| Crystal | Symmetry | Case | Method | Remark | Result | measured |
|---|---|---|---|---|---|---|
| BeAg2SnSe4 | I-4, no. 82 | (100) face, film 5.9 angstroms in thickness | r2SCAN+rVV10 | doubtful: it includes the strain energy of another functional's geometry | surface energy 0.70 J/m2 | - |
| CuAl4 | R-3m, no. 166 | (10-11) face, film 12.1 angstroms in thickness | r2SCAN+D3(BJ) | - | density of states within about 0.2 eV of the Fermi level 0.323 states/eV per atom | - |
| In3Sn3GaBi | Pmm2 | - | DFT (PBEsol) | - | calculated band gap 0.00 eV | - |
| Co2AgSn4 | R-3m, no. 166 | (0001) face, film 9.0 angstroms in thickness | HSE06 hybrid DFT | doubtful: it includes the strain energy of another functional's geometry | surface energy 1.01 J/m2 | - |
| CsRbMg2Sb2 | P4mm, no. 99 | V_Mg (q = 0), supercell size: 24 atoms | DD-RSH-CAM | - | calculated widest gap near the Fermi level 0.706 eV; largest spin moment on one atom 0.321 μB | - |
| Ti3Ni4Si4 | Immm | - | r2SCAN meta-GGA | - | lattice constant a 3.707 Å; lattice constant b 6.270 Å; lattice constant c 12.12 Å; density 5.788 g/cm³; mean distance to the nearest neighbour 2.363 Å; mean distance from Ti to its 6 nearest neighbours 2.670 Å | - |
| FeCoSi | P-62m, no. 189 | - | r2SCAN meta-GGA | - | calculated band gap 0.00 eV | - |
| W7Ni6 | R-3m, no. 166 | - | DFT (PBEsol) | - | formation energy -0.03 eV/atom | - |
| Sn2Zr3Se8 | C2/m | - | r2SCAN meta-GGA | - | volume 28.5 Å³/atom | - |
| SrMgZn2 | R-3m, no. 166 | (11-20) face, film 9.2 angstroms in thickness | MACE-MPA-0 (machine-learned potential) | - | surface energy 0.61 J/m2 | - |
| PNF2 | Cmc21, no. 36 | Mo_P, site fraction 1/8 | optB88-vdW | - | net spin moment of the cell 1 μB; largest spin moment on one atom 0.716 μB | - |
| TiNi2Si3 | I4/mmm, no. 139 | (101) face, film 3.7 angstroms in thickness | optPBE-vdW | - | work function 4.68 eV | - |
| CdPbAsSb | I212121, no. 24 | - | DFT (PBEsol) | - | formation energy 0.11 eV/atom | - |
| Pt2Al3 | P-3m1, no. 164 | Sc_Pt, site fraction 1/18 | r2SCAN+SOC | - | density of states within about 0.4 eV of the Fermi level 0.212 states/eV per atom | - |
| TiCo2 | Pnma, no. 62 | - | DFT-LDA | doubtful: it includes the strain energy of another functional's geometry | formation energy -0.38 eV/atom | - |
| YInZnS3 | Cmcm, no. 63 | Zn_In (q = 0), supercell size: 36 atoms | HLE17 | - | net spin moment of the cell 0.990 μB; largest spin moment on one atom 0.392 μB | - |
| Cd4Zn2Se3Te3 | P3m1, no. 156 | Bi_Cd (site 3 of 4), site fraction 1/12 | MS-PBEl | - | calculated widest gap near the Fermi level 0.835 eV; calculated gap between filled and empty levels 0.000 eV | - |
| MgIn6Sn2 | P-3m1, no. 164 | (11-20) face, film 7.8 angstroms in thickness | HSE06 hybrid DFT | doubtful | density of states within about 0.2 eV of the Fermi level 0.334 states/eV per atom | - |
| ZrS2I2 | - | Br substituting for I in a sheet, 1 in 12 | DFT (PBEsol) | - | ionization potential 6.06 eV | - |
| Ti2AlN | P63/mmc | - | PBEsol+DMFT | - | largest lasting moment of a d shell in the paramagnet 0.068 μB; largest instantaneous moment of a d shell 1.553 μB | - |
| Cs2Zn2STe2 | C2/m, no. 12 | - | r2SCAN meta-GGA | - | volume 34.3 Å³/atom | - |
| Pt11In5 | P2/m | neutral Pt-on-In antisite (next to 12 Pt), 32-atom cell, Pt-rich | HSE06 hybrid DFT | doubtful: it includes the strain energy of another functional's geometry | formation energy 0.81 eV | - |
| Rh2NiGa3 | P4/mmm, no. 123 | Rh_Ni (q = 0), supercell size: 24 atoms | HSE06 hybrid DFT | - | density of states within about 0.4 eV of the Fermi level 0.289 states/eV per atom | - |
| AgCd2GaS4 | Pmn21 | C substituting for S (site 1 of 3), 1 in 16 | GW (G0W0@r2SCAN) | doubtful | calculated widest gap near the Fermi level 0.896 eV | undoped AgCd2GaS4 (Pmn21): band gap = 2.28 eV (single crystal, 297 K, optical absorption edge) |
| Ga6Te5Se | - | Sn_Ga (site 2 of 6) in a sheet, site fraction 1/18 | DFT-LDA | doubtful: it includes the strain energy of another functional's geometry | substitution energy 1.02 eV | - |
| A15 W | - | La_W (14-fold site), site fraction 1/32 | r2SCAN meta-GGA | - | density of states within about 0.4 eV of the Fermi level 0.500 states/eV per atom | - |
| TaNb3Se3S3 | Pm, no. 6 | - | r2SCAN meta-GGA | - | density of states within about 0.4 eV of the Fermi level 0.438 states/eV per atom; shear modulus (Hill average) 47.44 GPa; Young's modulus (Hill average) 118.3 GPa; energy of mixing from Nb4Se3S3 and Ta4Se3S3 in the Pm structure -5.857 meV/atom; Poisson's ratio (Hill average) 0.246; longitudinal speed of sound in a polycrystal 4.560 km/s | - |
| MnAuZn6 | P4/mmm, no. 123 | Ag_Zn (next to 4 Mn and 8 Zn), 16.7% Ag-doped | HISS | - | density of states within about 0.4 eV of the Fermi level 0.221 states/eV per atom; spin polarisation near the Fermi level -14.95 %; net spin moment of the cell 4.44 μB; largest spin moment on one atom 4.545 μB | - |
| Hf4ZrC5 | I4/mmm | (110) surface, 6.9 Å film | HSE12s | - | work function 3.86 eV | - |
| Ba5Ge2Bi | Fmmm, no. 69 | As_Ge, site fraction 1/8 | DFT-LDA | - | density of states within about 0.4 eV of the Fermi level 0.441 states/eV per atom | - |
| PuI3 | Cmcm | sheet, 2 layers | rVV10+U | doubtful | density of states within about 0.2 eV of the Fermi level 0.556 states/eV per atom; spin polarisation near the Fermi level 84.88 % | - |
| Y6Pt13Ga4 | Im-3m, no. 229 | Zn_Pt (next to 6 Y), site fraction 1/26 | r2SCAN meta-GGA | - | substitution energy 2.58 eV | - |